Computed values

YbAgGe (P-62m) was studied in RPBE, where its lattice parameter along the a axis equals 7.280 Å and its c equals 4.324 Å. In experiments on it, a = 7.05, c = 4.14 Å (hexagonal ZrNiAl-type, 300 K, diffraction).